DFT-r2SCAN run on Mg1 Ru2 W1 in Fm-3m, (1 1 0)-oriented surface finished: work function = 4.48 eV
DFT-r2SCAN run on Ge3 Ru2 in P-4c2 finished: volume = 15.3 Å³/atom; vs measured: volume 14.76 Å³/atom (diffraction)
DFT-HSE06 run on La1 O2 Rb1 in R-3m finished: theoretical least direct gap = 4.86 eV, theoretical band gap with spin-orbit coupling = 4.76 eV
r2SCAN+U run on perovskite TbVO3 in Pnma (remark: 4f moments left out) finished: largest atomic moment = 1.47 μB, magnetisation = 0.00 T, lead of parallel spins over the best other order = -27.5 meV per magnetic atom; vs measured: ordered moment 7.6 μB (for Tb, 1.5 K)
DFT-r2SCAN run on Ir1 La1 Si3 in I4mm finished: shear modulus = 72 GPa, Young's modulus = 183 GPa
DFT-r2SCAN run on Y2Cu3 in Cmcm, (010) surface finished: adsorption energy of OH by r2SCAN = -2.28 eV, adsorption energy of Cl by r2SCAN = -2.88 eV, adsorption energy of Cl less that of OH by r2SCAN = -0.597 eV
r2SCAN+rVV10 run on P3 S6 Tb1 in P21/m (remark: 4f moments left out) finished: net magnetic moment = 0.00 μB/atom
DFT-r2SCAN run on Cu4 S1 Se5 in Pmmn finished: volume = 19.3 Å³/atom
an optimally tuned hybrid (PBE-based) run on Al1 Cd1 Sb1 Se1 in R3m finished: tuned share of exact exchange at short range = 29.9 %, spread of the Wannier function that it's tuned on = 3.84 Å²
DFT-r2SCAN run on C4 O1 Zr8 in P-4m2, (0 0 1)-oriented surface finished: surface energy = 1.77 J/m2
DFT-r2SCAN run on Al1 Sr2 Zn1 in Amm2, (0 0 1)-oriented surface (remark: on the first side of (001), next to Al and Sr) finished: barrier to splitting adsorbed N2 in r2SCAN = 1.08 eV
r2SCAN+rVV10 run on Li2 Mo3 S4 in P1 finished: formation energy = -1.08 eV/atom
DFT-HSE06 run on Bi8 Nb1 O48 V7 Zn16 in P1 finished: theoretical band gap = 4.06 eV
DFT-HSE06 run on Cd1 O6 Sn1 Te1 in P312 finished: formation energy = -1.26 eV/atom
DFT-r2SCAN run on B36 In1 Sc8 Ti9 in R-3m finished: volume = 9.3 Å³/atom
the study of adsorption in HSE06 (starting from r2SCAN's structures) run on As2 Cu1 Ga3 Te2 in P-4m2, (1 1 4)-oriented surface finished: adsorption energy of O by HSE06 = 1.15 eV, adsorption energy of S by HSE06 = 0.25 eV, adsorption energy of O less that of S by HSE06 = 0.901 eV
DFT-r2SCAN run on Sr2GaTaO6 in I4/m finished: binding energy of a hydrogen-like donor = 78.5 meV, orbital radius of a hydrogen-like donor = 3.61 Å, static permittivity that screens a point charge = 26.4
DFT-r2SCAN run on P1 Sn2 Ti6 in P-62m finished: volume = 17.5 Å³/atom
DFT-PBEsol run on In9 La11 Rh4 in Cmmm finished: net magnetic moment = 0.00 μB/atom
HSE06 without dispersion (on r2SCAN+rVV10's structures) run on brucite Mg(OH)2 in P-3m1, scheme: MBD-FI, parts: layers finished: exfoliation energy in HSE06 without a dispersion term = 9.1 meV/Å²
DFT-r2SCAN run on Co1 Mn5 in Cmmm finished: shear modulus = 63 GPa, Young's modulus = 155 GPa
HSE06+D3 run on Al1 Au1 Cu1 In1 Se4 in I-4 finished: net magnetic moment = 0.00 μB/atom
r2SCAN+U run on Gd2 Mo3 O12 in C2/c finished: volume = 13.8 Å³/atom; vs measured: volume 13.74 Å³/atom (300 K, diffraction)
the study of doping limits (r2SCAN+rVV10, against HSE06's band edges) run on spinel Y2CdSe4 in Fd-3m finished: n-type doping limit below the conduction-band bottom = -0.807 eV, p-type doping limit above the valence-band top = 0.37 eV
r2SCAN+rVV10 run on K2 Pd2 Sn1 in R-3m finished: volume = 36.9 Å³/atom
rev-vdW-DF2 run on Ga1 S1 Se1 in P21/c finished: density = 4.20 g/cm³
r2SCANh run on Cd7 Cu16 S32 Sn8 Zn1 in I-42m finished: theoretical band gap = 1.01 eV
DFT-r2SCAN run on Sb16 Si7 Ti1 Zn8 in I-4, (1 1 0)-oriented surface finished: surface energy = 0.77 J/m2
r2SCAN+rVV10 run on PtGa15Ge4Sb8Te4 in Cm finished: net magnetic moment = 0.00 μB/atom
DFT-r2SCAN run on C3 Mo1 Ta2 in Immm finished: density = 12.56 g/cm³, energy above competing phases = 100 meV/atom, cohesive energy = 7.81 eV/atom, states at Fermi level = 0.37 per eV per atom
BEEF-vdW, on RPBE's structures run on Al1 Co2 in P-3m1, (11-20)-oriented surface finished: adsorption energy of H by BEEF-vdW = -0.51 eV, adsorption energy of CO by BEEF-vdW = -1.76 eV, adsorption energy of H less that of CO by BEEF-vdW = 1.25 eV
r2SCANh run on SrCa7Ta12O38 in R3 finished: volume = 13.8 Å³/atom